Q: What does DFT (LDA) give for a substitutional I impurity at the Se site (ISe) (next to 3 Sn) in PtSnSe$_{4}$ (space group P-3m1) (1 of 16 replaced)?
A: The electronic DOS in a window of about ±0.4 eV centered on the Fermi energy is 0.266 states/eV per atom.

Task: estimate the hybrid DFT (HSE06) result for a 2D form of SnSSe.
Answer: theoretical maximum bandgap in the neighbourhood of the Fermi energy 1.737 eV and theoretical gap between the highest occupied and lowest unoccupied levels 1.737 eV

Task: estimate the RPBE result for the neutral Ge vacancy (VGe) in Sn$_{2}$CGe (space group R3m) (relative to the pure elements, supercell of 28 atoms) (remark: doubtful: it includes the strain energy of another functional's geometry).
Answer: E$_{f}$ -0.99 eV

Task: estimate the r2SCAN+D3(BJ) result for ordered WSe$_{1.5}$Te$_{0.5}$ (space group C2/m).
Answer: mean layer spacing 6.736 Å

Q: What does DFT (r2SCAN) give for a 2D form of α-titanium nitride iodide (layer number N = 1)?
A: The E$_{vac}$ − E$_{CBM}$ is 5.44 eV.

Task: estimate the DFT (r2SCAN) result for Sn3Si (space group P1) (remark: doubtful: it includes the strain energy of another functional's geometry).
Answer: ΔE$_{mix}$ vs. R-3 Si and R-3 Sn 78.44 meV/atom

Q: What does DFT-PBE give for α-iron(001) (12.7 Å thick film)?
A: The electron work function is 3.88 eV.
Experimentally, it has a work function of 4.67 eV ((001) face).

Q: What does DFT (r2SCAN) give for the (001) surface of Zr (space group Fm-3m) (4.5 Å film)?
A: The surface energy σ is 1.34 J m-2.
When Zr (α (hcp), P63/mmc) is measured, the mean surface energy is 1.9 J/m².

Q: What does DFT (r2SCAN) give for a sheet of TiBr3 (space group R-3) (2 layers) (remark: doubtful: the run may have ended in a false, metastable or unconverged electronic or spin state)?
A: The electronic DOS in a window of about ±0.2 eV centered on the Fermi energy is 0.743 states/eV per atom and the spin polarization near the Fermi level is 100 %.

Task: estimate the DFT (r2SCAN) result for ordered AlAs$_{0.75}$Sb$_{0.25}$(010) (space group Cm) (8.2 Å thick film).
Answer: IP 5.49 eV

Task: estimate the DFT (LDA) result for a 2D form of orthorhombic germanium monosulfide (layer number N = 1).
Answer: conduction-band effective mass 0.26 m₀

Task: estimate the DFT-PBE result for a substitutional Se impurity at the P site (SeP) in Al$_{4}$P$_{3}$N (space group P-43m) (1 of 12 replaced) (remark: doubtful).
Answer: total magnetization of the cell 0.327 μ_B and maximum atom-resolved spin moment 0.007 μ_B

Q: What does PBE+D3(BJ) give for a substitutional Zn impurity at the Al site (ZnAl) (10-fold site) in Al$_{11}$La$_{3}$ (space group Immm) (with 9.09% zinc)?
A: The electronic DOS in a window of about ±0.4 eV centered on the Fermi energy is 0.302 states/eV per atom.

Q: What does LAK give for a 2D form of alpha-tin monoselenide (number of layers: 2) (remark: doubtful)?
A: The conduction-band effective mass is 0.16 m₀.

Q: What does DFT-PBE give for ordered MoSe$_{1.5}$Te$_{0.5}$ (space group Pmc2$_{1}$)?
A: The directional harmonic mean hole mass ⟨1/m$_{h}$*⟩⁻¹ is 1.080 m₀.

Q: What does WC give for Ti$_{2}$HfSiO$_{8}$ (space group Pm)?
A: The bulk modulus B is 237 GPa.